First-principles data

Calculations on BaBiO3 (Pm-3m) with PBEsol yield an E_f of -1.91 eV/atom.
Calculations on tetragonal FePt₃ (#123) with HSE06 yield a calculated band-gap energy of 0.00 eV.
Calculations on thortveitite-type indium disilicate (+2% strain applied along the [001] axis) with GW (G₀W₀@PBEsol) yield a calculated band-gap energy of 4.98 eV.
Calculations on rhombohedral Zr₂Co₃Ni (#166) ((10-10) biaxial strain, ε = +1.5%) with r2SCAN+SOC yield an electronic density of states near the Fermi level (within about 0.2 eV) of 1.268 states/eV per atom.
With PBEsol, we obtain for YSO (C2/m) (Cm order with 54% unlike pairs) an average volume per atom of 17.2 Å³ per atom.
With MVS, we obtain for rhombohedral HfV₂C₂ (#166) (-3% strain applied along the [11-20] axis) an electronic density of states near the Fermi level (within about 0.2 eV) of 0.334 states/eV per atom.
Calculations on rhombohedral Sn₄Si₃ (#160) ((0001) biaxial strain, ε = -1%) with PBEsol yield an electronic density of states near the Fermi level (within about 0.4 eV) of 0.150 states/eV per atom, a strain-induced change in total energy of 1.875 meV per atom and a mean biaxial stress (tension positive) of -1.158 GPa.
With PBEsol+DMFT, we obtain for fct iron platinum a maximum PM-phase persistent d-shell moment of 2.670 μ_B and a largest instantaneous d-shell moment m_inst of 2.872 μ_B.
With r²SCAN, we obtain for trigonal Na₂BaMnP₂O₈ (#164) a magnetic moment per atom of 0.36 Bohr magnetons per atom.
Calculations on trigonal Hf₂Pt₂S₃Se₅ (#156) (-2% strain applied along the [1-100] axis) with HSE06+D3 yield a mean transverse strain ε_trans of 0.548 %.
As measured, WRh3 (P63/mmc) has a volume of 14.00 Å³/atom (diffraction). With r2SCAN+rVV10, we obtain for tetragonal WRh₃ (#139) an average volume per atom of 14.0 Å³ per atom.
With PET-OMAD-S (machine-learned potential), we obtain for orthorhombic In₇AlSb₈ (#25) an E_f of 0.00 eV/atom.
With MS0, we obtain for tetragonal Nb₃MoRu₂ (#123) (+1.5% strain applied along the [001] axis) a strain-induced change in total energy of 3.085 meV per atom and an axial stress under uniaxial loading (tensile positive) of 4.489 GPa.
With optB88-vdW, we obtain for monoclinic Ta₂W₅ (#12) ((001) biaxial strain, ε = +3%) an electronic density of states near the Fermi level (within about 0.2 eV) of 0.442 states/eV per atom.
Calculations on Na2RbAsF6 (Fm-3m) with MS-PBEl yield an average volume per atom of 20.5 Å³ per atom.
Calculations on cubic KFeO₃ (#221) (spiral order, spins rotating in 120° steps) with HSE06 yield an electronic density of states near the Fermi level (within about 0.4 eV) of 0.298 states/eV per atom and a largest atomic spin magnetic moment of 3.063 μ_B.
Calculations on tetragonal RuCo₄Ga₃ (#123) with PET-OMat-S (machine-learned potential) (remark: without LO-TO splitting) yield a maximum zone-center phonon frequency (no LO-TO splitting) of 248 1/cm.
Calculations on monoclinic Cs₃NaAu₂Sb₂ (#6) with PBEsol yield an electron effective mass m* of 0.50 m_e.
With SevenNet-0 (machine-learned potential), we obtain for rhombohedral CdRhH₆ (#148) (remark: doubtful: it relaxed to a cell whose proportions differ from the given one's by over 8%) an average volume per atom of 8.6 Å³ per atom.
When C10H6N4O4 (Fmmm) at ambient pressure is measured, the volume is 9.86 Å³/atom (293 K, diffraction). Calculations on orthorhombic C₁₀H₆N₄O₄ (#69) (under an applied pressure of 0.5 GPa) with PET-MAD-S 1.6+D3(BJ) (machine-learned potential) yield an average volume per atom of 9.3 Å³ per atom.
Calculations on tetragonal Cs₂N₃Br (#127) with LDA (remark: doubtful) yield a hole eff. mass (directional harmonic avg.) of 4.190 m_e.
Calculations on rhombohedral La₂Rh₃Ag (#166) with r²SCAN yield an average volume per atom of 19.4 Å³ per atom.
With MACE-MPA-0 (machine-learned potential), we obtain for tetragonal BaPbTa₂S₆ (#123) a lowest optical phonon frequency at Γ (imaginary shown as negative) of -78.32 1/cm.
With vdW-DF3-opt1, we obtain for monoclinic Pb₄Hg₄Se₂Te₃S₃ (#6) (remark: doubtful: it includes the strain energy of another functional's geometry) an E_f of -0.27 eV/atom.
Calculations on monoclinic C₄H₂₁NO₆ (#11) (under an applied pressure of 0.5 GPa) with rVV10 yield an electron effective mass m* of 0.87 m_e.
With PBEsol, we obtain for monoclinic Sr₂NbN₃ (#15) a hole eff. mass (directional harmonic avg.) of 1.730 m_e.
Calculations on monoclinic CsRbAgBi (#11) with optB88-vdW yield a calculated band-gap energy of 0.81 eV.
With LDA, we obtain for orthorhombic Ba₃SiS (#74) an average volume per atom of 37.8 Å³ per atom.
Experimentally, NpB2 (P6/mmm) has a volume of 11.49 Å³/atom (diffraction). Calculations on hexagonal neptunium diboride (NpB₂) (#191) with HSE06 yield an average volume per atom of 12.0 Å³ per atom.
With HSE06, we obtain for cubic Sr₆In₂O (#225) (-0.5% strain applied along the [111] axis) an electronic density of states near the Fermi level (within about 0.2 eV) of 1.006 states/eV per atom, a strain-induced change in total energy of 0.135 meV per atom and an axial stress under uniaxial loading (tensile positive) of -0.261 GPa.
With HSE06, we obtain for tetragonal NpPt₂Ge₂ (#139) (remark: not the ground state; doubtful: it relaxed to a cell whose proportions differ from the given one's by over 8%) a calculated band-gap energy of 0.00 eV.
In the lab, CuInS2 (tetragonal, I-42d) shows a band gap of 1.5 eV (direct). With evGW0@r2SCAN, we obtain for orthorhombic copper indium sulfide (CuInS₂) (#43) (I-4 configuration) a calculated band-gap energy of 0.52 eV.